vanadium selenide V2Se5 (space group Cmmm) | PET-OMat-S (machine-learned potential) | volume: 26.0 Å³/atom
yttrium scandium aluminum nitride YSc2Al2N5 (space group R3m), +1.5% equibiaxial strain in (10-10) | PBE | volume: 11.2 Å³/atom
tin zirconium tungsten sulfide SnZrWS6 (space group P3m1) | rev-vdW-DF2 | volume: 20.9 Å³/atom
diamond (C), +1% equibiaxial strain in (111) | AIREBO (force field) | volume: 5.7 Å³/atom [observed: unstrained C (Fd-3m): volume 5.67 Å³/atom (diffraction)]
Pt2GeSi (space group Pmc21) | PBE | volume: 16.2 Å³/atom
hexagonal Na3P (space group P6_3/mmc) | SevenNet-0 (machine-learned potential) | volume: 23.9 Å³/atom [observed: volume 23.32 Å³/atom (165 K, diffraction)]
Ga3P2As (space group P-4m2), ε_[100] = +0.75%, uniaxial | GFN1-xTB (tight binding) | volume: 23.1 Å³/atom
CoAl (space group P213) | PET-MAD-S 1.6 (machine-learned potential) | volume: 11.8 Å³/atom
Al-Cu compound AlCu (space group R-3m), +1.6% equibiaxial strain in (10-10) | PET-MAD-S 1.6 (machine-learned potential) | volume: 13.6 Å³/atom [observed: unstrained AlCu (C2/m): volume 14.03 Å³/atom (diffraction)]
Pt-Ni-Ga compound PtNiGa2 (space group P4/mmm) | MACE-MPA-0 (machine-learned potential) (remark: doubtful: it relaxed to a cell whose proportions differ from the given one's by over 8%) | volume: 13.9 Å³/atom
cesium iron sulfide Cs4Fe2S5 (space group Cm) | PET-OMat-S (machine-learned potential) (remark: not the ground state) | volume: 40.5 Å³/atom
thorium antimonide Th5Sb3 (space group P6_3/mcm), P = 2 GPa | r2SCAN+D3(BJ)-ATM | volume: 29.7 Å³/atom
4H-SiC (space group P6_3mc) | MACE-MPA-0+D3(BJ) (machine-learned potential) | volume: 10.4 Å³/atom [observed: SiC (R3m): volume 10.36 Å³/atom (diffraction)]
HfVSe4 (space group R-3m) | PBEsol | volume: 20.6 Å³/atom
TaZrSiGe (space group Pmmm) | PBE | volume: 17.6 Å³/atom
CoAg (space group Pm-3m) | MACE-MPA-0 (machine-learned potential) | volume: 14.7 Å³/atom
α-WP2, P = 3 GPa | PET-OMat-S (machine-learned potential) | volume: 14.7 Å³/atom [observed: WP2 (C2/m) at ambient pressure: volume 14.60 Å³/atom (diffraction)]
ZnBa2SO6 (space group Fm-3m) | PBE | volume: 12.5 Å³/atom
ordered In0.75Ga0.25P (space group R3m), -2.4% equibiaxial strain in (0001) | PBEsol+D3(BJ) | volume: 23.0 Å³/atom
Fe (space group I4/mmm), +1.6% equibiaxial strain in (001) | MACE-MPA-0 (machine-learned potential) | volume: 10.5 Å³/atom [observed: unstrained Fe (Im-3m): volume 11.84 Å³/atom (diffraction)]
magnesium tin oxide MgSnO3 (space group R3c), P = 5 GPa | rigid-ion Morse (force field) | volume: 10.9 Å³/atom
Ca-Y-Ag compound CaY6Ag (space group P-6m2) | PET-OMAD-S (machine-learned potential) | volume: 29.2 Å³/atom
Mn-Fe-Co-Ni compound MnFeCo2Ni4 (space group Pmm2), +1% equibiaxial strain in (010) | PBE | volume: 11.3 Å³/atom
ordered Hg0.5Zn0.5Te (space group P-4m2) | MACE-MPA-0+D3(BJ) (machine-learned potential) | volume: 31.8 Å³/atom